Zr2Ag [I4/mmm] by r2SCAN meta-GGA → volume per atom 21.3 Å3/atom [experiment: volume = 21.08 Å³/atom (diffraction)]
Ga3PAs2 [P63mc, #186] by DFT (PBEsol) → volume per atom 21.8 Å3/atom
AlNiTi [Amm2, #38] by DFT-LDA → volume per atom 13.2 Å3/atom
TiSi2O6 [C222, #21], at 12 GPa by DFT (PBE) → volume per atom 14.4 Å3/atom
CdHgSe2 [P3m1] by DFT (PBEsol) → volume per atom 28.5 Å3/atom
reidite (ZrSiO4) [I41/a], +2% biaxial strain in the (100) plane by DFT (PBEsol) → volume per atom 10.0 Å3/atom [experiment: unstrained ZrSiO4 (I41/a): volume = 10.09 Å³/atom (diffraction)]
ordered Cd0.25Zn0.75S0.5Te0.5 [Cmm2, #35], uniaxial strain ε = +1.5% along [001] by Stillinger-Weber (force field) → volume per atom 25.4 Å3/atom
Pd4GeSi3 [Cmc21] by DFT (PBE) → volume per atom 15.6 Å3/atom
SnNiCuPd [F-43m, #216] by PET-OMat-S (machine-learned potential) → volume per atom 14.8 Å3/atom
high tridymite (SiO2), at 4 GPa by PBE+D3(BJ) → volume per atom 16.8 Å3/atom [experiment: SiO2 (P63/mmc) at ambient pressure: volume = 15.23 Å³/atom (diffraction)]
La3Au3As4 [I-43d] by DFT (PBEsol) → volume per atom 22.9 Å3/atom
ordered Ga0.4In0.6P0.6As0.4 [Imm2, #44] by PET-MAD-S 1.6 (machine-learned potential) → volume per atom 24.4 Å3/atom
InSb [Pmmn, #59], uniaxial strain ε = -1% along [010] by PET-OMAD-S (machine-learned potential) → volume per atom 26.4 Å3/atom [experiment: unstrained InSb (F-43m): volume = 33.85 Å³/atom (diffraction)]
Al3B5N8 [P3m1, #156] by r2SCAN+D3(BJ) → volume per atom 10.1 Å3/atom
MnPt2CoB2 [Cm], +1.2% biaxial strain in the (001) plane by SevenNet-l3i5 (machine-learned potential) → volume per atom 11.1 Å3/atom
Pb2RuGeO6 [I4/m] by SevenNet-0 (machine-learned potential) → volume per atom 12.3 Å3/atom